First-principles data

PBE predicts that chromium mononitride (CrN) (I4/mmm) (10 GPa) (remark: doubtful) has an average DOS within approximately ±0.4 eV of the Fermi level of 0.566 states/eV per atom.

PBE predicts that Cr5Te8 (P-3m1) (at 1 GPa) has a unit-cell parameter a of 7.877 Å, a lattice constant c of 5.934 Å, a crystallographic density D_x of 6.671 g/cm^3, a mean nearest-neighbour (NN) spacing of 2.714 Å, a minimum first-shell distance around Cr of 2.709 Å and a longest Cr bond length in the first coordination shell of 2.967 Å.

HSE03 gives ZnSc2O4 (Fd-3m) a computed minimum direct band gap of 4.670 eV.

PBEsol predicts that CrFePtPd (Pmm2) (constrained to the CrFePtNi lattice) has a net spin moment of 0.00 μ_B/atom.

PBE gives CdAl2HfO6 (P-3m1) ((0001) biaxial strain, ε = -1.5%) a unit-cell parameter a of 3.354 Å, a lattice constant c of 11.63 Å, a crystallographic density D_x of 6.459 g/cm^3, a mean nearest-neighbour (NN) spacing of 1.921 Å, a minimum first-shell distance around Hf of 2.110 Å and a longest Hf bond length in the first coordination shell of 2.407 Å.

PET-OMAD-S (machine-learned potential) gives zirconium germanate (ZrGeO4) (Cmmm) a bulk elastic modulus of 215 GPa. In experiments on ZrGeO4 (I41/a), the bulk modulus is 238 GPa (high-pressure angle-dispersive powder X-ray diffraction).

PBEsol gives PdNi (R-3m) a crystallographic density D_x of 10.76 g/cm^3, a mean nearest-neighbour (NN) spacing of 2.589 Å, a unit-cell parameter a of 2.656 Å, a lattice constant c of 12.51 Å and a shortest interatomic distance involving Pd of 2.589 Å.

PBEsol predicts that MgZn3O4 (Pc) has a total-energy difference E − E(ordered Cc) of -0.112 meV per atom.